DFT results

When zinc-blende SiGe is calculated with AM05, the bulk modulus is 80 GPa.

We ran GFN1-xTB (tight binding) on Mo3ReS5Se3 (Pm) (+1.5% biaxial strain in the (001) plane) (remark: doubtful: it relaxed to a cell whose proportions differ from the given one's by over 8%) and found that its volume is 18.9 Å³/atom.

We ran LDA on sc As and found that its density of states within about 0.2 eV of the Fermi level is 0.394 states/eV per atom and its mean Fermi velocity is 16.74 10⁵ m/s.

When orthorhombic Ti$_2$La$_2$O$_7$ (Cmc2$_1$) (+3% shear, axes [001] and [100]) is calculated with PBE, the mean distance to the nearest neighbour is 1.976 Å, the shortest distance from O to its first shell of neighbours is 1.777 Å and the longest distance from O to its first shell of neighbours is 2.025 Å.

When cubic TiZrBa$_2$O$_6$ (Fm$\bar{3}$m) (under uniaxial strain of +3% in the [001] direction, other dimensions fixed) is calculated with LDA (remark: doubtful), the hole mass (harmonic mean over directions) is 1.222 m_e.

We ran PBEsol on Mo (P63/mmc) and found that its volume is 15.6 Å³/atom. Experimentally, Mo (Im-3m) has a volume of 15.57 Å³/atom (diffraction).

When a sheet of Sn2BiPCl2 is calculated with r2SCAN+SOC (remark: doubtful), the electron affinity is 4.04 eV.

We ran HSE06@PBE on monoclinic NbTaO$_5$ (P2$_1$/m) ((001) in-plane biaxial strain of +1.5%) and found that its theoretical smallest direct gap is 3.794 eV.

When hexagonal CuBa$_2$S$_3$ (P$\bar{6}$) (P = 6 GPa) is calculated with PBE, the volume is 30.4 Å³/atom.

When orthorhombic GaRhGd (Pnma) is calculated with PBE+U, the largest spin moment on one atom is 6.920 μB.

When tetragonal Sn$_2$ZrBa$_3$O$_9$ (P4/mmm) is calculated with MACE-MPA-0 (machine-learned potential), the bulk modulus is 137 GPa.

When a sheet of NbSe2 (+2.4% biaxial strain in its plane) is calculated with RPBE, the lowest optical phonon at the zone centre (negative if imaginary) is 113.8 cm⁻¹.